Formula & Space group & System & Functional & Remark & top zone-centre optical mode [cm⁻¹] & observed \\
\hline
YP & Fm-3m & at the lattice parameters of ErP & DFT (PBEsol) & without LO-TO splitting & 275 & - \\
InSb & Pa-3 & - & CHGNet 0.3.0 (machine-learned potential) & without LO-TO splitting & 104 & InSb (F-43m): highest zone-centre phonon = 179.5 cm⁻¹ (300 K, THz-TDS and far-FTIR reflectivity) \\
Cd3PAs & Cmme & - & PET-OMAD-S (machine-learned potential) & without LO-TO splitting & 249 & - \\
ordered Al0.75In0.25N & Pm-3m & - & DFT (PBEsol) & without LO-TO splitting & 736 & - \\
Ti4VCN4 & R3m & - & MACE-MPA-0 (machine-learned potential) & without LO-TO splitting & 594 & - \\
NaCl-type HfC & - & - & PET-MAD-S 1.6 (machine-learned potential) & without LO-TO splitting & 411 & - \\
zincblende GaP & F-43m & - & PBE+D3(BJ) & without LO-TO splitting & 360 & highest zone-centre phonon = 367 cm⁻¹ (zinc blende, Raman spectroscopy) \\
R8 Si & - & - & SCC-DFTB (tight binding) & without LO-TO splitting & 484 & Si (Fd-3m): highest zone-centre phonon = 523 cm⁻¹ (298 K, Raman scattering) \\